1. Al3Ni2 (space group Cmmm): HSE E_f -0.58 eV/atom [experiment: Al3Ni2 (P-3m1): formation enthalpy -67.5 kcal/mol (298 K)]
2. orthorhombic SnSSe (space group No. 24): M06-2X calculated Eg^dir 4.944 eV
3. ZrVSn (space group P4/nmm): PET-MAD-S 1.6 (machine-learned potential) E_f -0.36 eV/atom
4. tetragonal Pb2HfSiO8 (space group No. 119): r²SCAN average electron effective mass 0.26 m0
5. montroydite (HgO) (space group No. 62), +2.25% shear strain between [100] and [001]: HSE06+BSE Eb^exc of the direct-exciton ground state 0.527 eV
6. rhombohedral FeCaF6 (space group No. 148): r²SCAN (remark: doubtful: two programs disagree under PBEsol) D_calc 3.103 g/cc, lattice constant a 5.211 Å, c 14.33 Å
7. Ag2Pd3Zn (space group P4/mmm): r²SCAN lowest zone-center optical phonon frequency (negative if imaginary) 73.82 1/cm
8. HfNb2TaC4 (space group Pmmm): GGA-PBEsol V/N 11.3 Å^3/atom
9. tetragonal Al4InP5 (space group No. 82): LAK V/N 21.8 Å^3/atom
10. Al2GeS (space group I-42d): GGA-PBEsol calculated VBM–CBM gap 1.07 eV
11. MnGeO3 ilmenite: BLYP (remark: doubtful: it includes the strain energy of another functional's geometry) E_f -1.49 eV/atom
12. orthorhombic Zn3CdTe2Se2 (space group No. 25): HSE mean nearest-neighbour (NN) distance of tellurium for a coordination number of 4 2.680 Å
13. K2NiF4-type Ca2SiO4 (space group I4/mmm): vdW-DF3-opt1 (remark: without LO-TO splitting) maximum zone-center phonon frequency (no LO-TO splitting) 743 1/cm
14. tetragonal Zn5SeTe4 (space group No. 82): r²SCAN average electron effective mass 0.11 m0
15. AlGa3P2Bi2 (space group C2): B3LYP calculated VBM–CBM gap 0.98 eV
16. tetragonal ZnCaSr (space group No. 129): GGA-PBEsol (remark: without LO-TO splitting) maximum zone-center phonon frequency (no LO-TO splitting) 212 1/cm
17. hexagonal HfB2: PET-OMAD-S (machine-learned potential) V/N 9.8 Å^3/atom [experiment: volume 9.90 Å³/atom (diffraction)]
18. monoclinic PbIn2Br2I2 (space group No. 12), +2.4% biaxial strain in the (100) plane, other dimensions held: GGA-PBEsol lowest zone-center optical phonon frequency (negative if imaginary) 23.30 1/cm, relative permittivity εr (electronic contribution, averaged over directions) 6.816, orientationally averaged refractive index in the long-wavelength limit 2.611
19. HfTaInAl (space group P4mm): HSEsol V/N 18.4 Å^3/atom
20. tetragonal B4P2BiSb (space group No. 115): HISS V/N 14.7 Å^3/atom
21. cubic InN (space group No. 216): r²SCAN bulk modulus K 140 GPa [experiment: InN (wurtzite, P63mc): bulk modulus 140 GPa (300 K, adiabatic, derived from measured elastic constants)]
22. trigonal PtSnV2S8 (space group No. 156): rVV10 lowest zone-center optical phonon frequency (negative if imaginary) -138.4 1/cm
23. Mg3Sn3S2Se4 (space group P-3m1): PET-OMAD-S (machine-learned potential) (remark: without LO-TO splitting) maximum zone-center phonon frequency (no LO-TO splitting) 311 1/cm
24. Mg8SeSTe6 (space group Pm), +2% uniaxial strain along [010], other dimensions held: HSE mean distance to the closest neighbouring atom 2.645 Å, minimum first-shell distance around Se 2.599 Å, longest Se bond length in the first coordination shell 2.608 Å